First-principles data

Li$_{19}$Cu$_{2}$Zn$_{3}$Si$_{8}$ (lithium copper zinc silicide) in P$\bar{6}$m2 was studied in DFT (r2SCAN), where its mass density equals 2.25 g cm⁻³, its energy relative to competing phases equals 58 meV atom⁻¹, its cohesion energy equals 2.72 eV per atom and its electronic DOS g(E$_{F}$) equals 0.20 per eV per atom.
Within DFT (r2SCAN), a (101̄1) slab of MoZnGa₃ in R3̄m is found to have an electron work function of 4.34 eV.
NbMoO$_{4}$ (niobium molybdenum oxide) in P2/c was studied in r2SCAN+U, where its formation energy per atom equals -2.61 eV per atom.
Within r2SCAN+U, ZnNiPt2O4 in F222 is found to have a mass density of 9.91 g cm⁻³.
Within the bands' velocities (r2SCAN, with PBEsol's spin-orbit correction), hafnium monoboride in Cmcm (spin-orbit: if heavy) is found to have an ω$_{p}$ (r2SCAN + SOC correction, if any) of 5.11 eV.
Within DFT (r2SCAN), LiMnAu in P4/nmm is found to have an electron mean free path–resistivity product λρ_0 of 15.2 10⁻¹⁶ Ω m², a best-axis ρλ product of 10.9 10⁻¹⁶ Ω m², a worst-axis ρλ product of 67.9 10⁻¹⁶ Ω m² and a transport spin polarisation P$_{t}$ (negative for minority spin) of 0.00 %.
Within isotropic Eliashberg theory in PBEsol, TiNbRu2 in Fm-3m is found to have a T$_{c}$ (isotropic Migdal–Eliashberg) of 18.4 K.
Within DFT (r2SCAN), the (331) surface of ScCo2In in Fm-3m is found to have an electron work function of 3.86 eV.
Mg3W3Si4O10S6F2 in Cm (temperature: 300) was studied in HSE06+D3, where its isotopically pure mean κ$_{L}$ at room temperature (HSE06, BTE) equals 45.26 W m-1 K-1, its 4-phonon scattering normalised by total scattering for heat-transporting modes at room temperature (phonon Boltzmann equation, HSE06 hybrid DFT) equals 10.1 % and its cutoff MFP giving half of the total lattice thermal conductivity at room temperature by the BTE with the HSE06 hybrid functional equals 191.3 nm.
Within DFT (r2SCAN), Ti$_{2}$Mo$_{2}$C$_{3}$ (titanium molybdenum carbide) in R$\bar{3}$m is found to have a mass density of 6.93 g cm⁻³, a cohesion energy of 6.84 eV per atom and an electronic DOS g(E$_{F}$) of 0.459 per eV per atom.
HfZr$_{2}$N$_{4}$ (hafnium zirconium nitride) in C2/m (temperature: 300) was studied in DFT (r2SCAN), where its c-axis lattice thermal conductivity at room temperature from the Boltzmann transport equation with r2SCAN equals 6.02 W m-1 K-1.
Within hybrid DFT (HSE06), TlHg3Cd3GeAs3Se12 in R3 is found to have a calculated bandgap of 2.49 eV.
Within hybrid DFT (HSE06), Th$_{2}$TiO$_{6}$ (thorium titanium oxide) in Ccce is found to have a total magnetic moment per atom of 0.00 μB per atom.
K2NaSbSeS3 in P21 was studied in r2SCAN+rVV10 (remark: without LO-TO splitting), where its highest Γ-point phonon frequency equals 377 cm⁻¹.
Within r2SCAN+rVV10, As1 Ge2 Te1 in R$\bar{3}$m is found to have an incompressibility of 70 GPa.
Ba$_{2}$VWO$_{6}$ (barium vanadium tungsten oxide) in Fm$\bar{3}$m was studied in r2SCAN+U, with HSE06's ε∞, where its highest optical phonon frequency for q → 0 including the nonanalytic term equals 731 cm⁻¹ and its refractive index for light polarised along the slowest principal axis equals 2.55.
Within r2SCAN+rVV10, GaAs$_{5}$ (gallium arsenide) in Pbam is found to have a total magnetic moment per atom of 0.00 μB per atom.
Within DFT (r2SCAN), thallium bismuth sulfide in R$\bar{3}$m is found to have a cell volume per atom of 27.3 Å3/atom. In experiments on it, the volume is 26.59 Å³/atom (295 K, diffraction).
Within DFT (r2SCAN), LuScTe$_{2}$ (lutetium scandium telluride) in R$\bar{3}$m is found to have a cell volume per atom of 26.5 Å3/atom.
Within DFT (r2SCAN), Cs$_{4}$Al$_{2}$O$_{5}$ (cesium aluminum oxide) in Pnma is found to have a shear modulus of 14 GPa and a Young's modulus of 38 GPa.
Within r2SCANh, neodymium niobate in P2/c is found to have an optical dielectric constant of 4.34, a minimum optical phonon frequency at q = 0 of 119 cm⁻¹ and a highest optical phonon frequency for q → 0 including the nonanalytic term of 850 cm⁻¹.
V$_{3}$N (vanadium nitride) in P2$_{1}$ (spin-orbit: if heavy) was studied in anisotropic Eliashberg theory in r2SCAN, where its T$_{c}$ (anisotropic Eliashberg, r2SCAN, any SOC correction included) equals 0.4 K.
BaIn$_{2}$Bi intermetallic in Cmcm was studied in r2SCAN+rVV10, where its formation energy per atom equals -0.58 eV per atom.
Within DFT (r2SCAN), In3 S3 Se1 in I$\bar{4}$3m is found to have a calculated bandgap of 0.00 eV.